compound; space group; case; method; remark; result; experiment
ZrHf2LuN5; Cm; -; DFT (r2SCAN); -; magnetization M 0.00 μB/atom; -
Ni2CuZn2Si; P4/mmm; (110) surface, no spin; DFT (r2SCAN); -; work function 4.75 eV; -
LiMgMnIn12Ga2As16; Fmm2; (100) surface; r2SCAN+rVV10; -; surface energy per unit area 0.71 J m⁻²; -
GaIn2LiSb2Te2; P-4m2; -; r2SCAN+rVV10; -; atomic volume 32.0 Å³ per atom; -
KC3ON4H; C2/c; -; DFT (r2SCAN); -; "area-averaged γ of the equilibrium crystal shape (ECS) 0.45 J m⁻²; Wulff area fraction of the main facet family 49 %; equilibrium morphology flatness 1.38; equilibrium crystal shape (ECS) elongation 2.54; Wulff shape sphericity Ψ 0.74; E_f of a 5 nm nanoparticle -0.415 eV atom⁻¹"; -
Ni3Co; Cmmm; -; DFT (r2SCAN); -; "largest atom-resolved magnetic moment 1.98 μ_B; saturation magnetisation μ_0M_s 1.12 T; abs(P(E_F)) 72 %; energy change from FM to the most stable non-FM ordering 82 meV per magnetic atom"; "Ni3Co (alloy, Fm-3m): saturation moment per atom = 0.9625 μB (magnetic induction); Ni3Co (Fm-3m): ordered moment = 1.9 μB (for Co, neutron diffraction)"
dhcp La; P63/mmc; -; DFT (r2SCAN); -; atomic volume 37.3 Å³ per atom; volume = 37.42 Å³/atom (diffraction)
AlGaO3; R-3; -; DD-r2SCANH with spin-orbit coupling; -; calculated bandgap 7.65 eV; AlGaO3 (alloy, R-3c): band gap = 6.45 eV (film, XPS energy-loss onset)
VBO4; I-4; -; hybrid DFT (HSE06); -; calculated bandgap 4.59 eV; -
Ni5BaCs8Te10; Cm; -; r2SCAN+rVV10; -; ΔE_f -0.85 eV atom⁻¹; -
BeRb2Se2; Ibam; -; r2SCAN+rVV10; -; atomic volume 28.8 Å³ per atom; -
ScZrCu2As3; P63mc; -; DFT (r2SCAN); -; bulk elastic modulus 108 GPa; -
SnIn3Pd4; R3; -; DFT-PBEsol; -; "modulus of rigidity (G) 46 GPa; Young's modulus E 124 GPa"; -
Zr4Sc9RbO2; P-6m2; -; DFT (r2SCAN); -; atomic volume 22.0 Å³ per atom; -
Y8AgIn7O24; P-1; -; r2SCANh; -; "calculated electronic band gap E_g with SOC included 1.53 eV; energy above the convex hull of competing phases 64 meV per atom"; -
BaAg2SiSeS3; Cm; -; r2SCAN+rVV10; -; "density ρ 4.94 g/cm³; energy above the convex hull of competing phases 9 meV per atom; E_coh 4.19 eV atom⁻¹"; -
AlP; P42/mnm; (100) surface; band alignment in G0W0 (on r2SCAN's bands); -; "E_vac − E_VBM at the G0W0 level 6.77 eV; EA (G0W0, most stable surface) 3.88 eV"; -
GaBe2Si2N5; Cc; point defect H_i; LAK; in a cell of 40 atoms; "binding energy of an extra hydrogen atom to the host lattice -3.49 eV; volume change on inserting one H atom 2.6 Å3"; -
GeSi2; I41/amd; -; the study of doping limits (r2SCAN, against HSE06's band edges); -; "p-type dopability limit above the valence band edge -1.46 eV; E_CBM − E_pin for n-type doping -1.03 eV"; -
SnIn2Rh2; P-4c2; -; DFT (r2SCAN); -; "density ρ 9.59 g/cm³; energy above the convex hull of competing phases 85 meV per atom; E_coh 4.19 eV atom⁻¹; N(E_F) 0.30 per eV per atom"; -
Ti13Ca14H2O39; Pm; -; r2SCAN+U; -; "modulus of rigidity (G) 84 GPa; Young's modulus E 213 GPa"; -
Nd2Rh2Al; Fdd2; (111) surface; RPBE; on the Nd side of (111), next to Al, Nd and Rh; RPBE energy of N2 fragments coadsorbed on neighboring sites -0.45 eV; -
Pd6La2Si(10-11) slab; R-3m; -; DFT (r2SCAN); -; work function 3.71 eV; -
V16SnS24; P-1; -; DFT (r2SCAN); -; atomic volume 17.8 Å³ per atom; -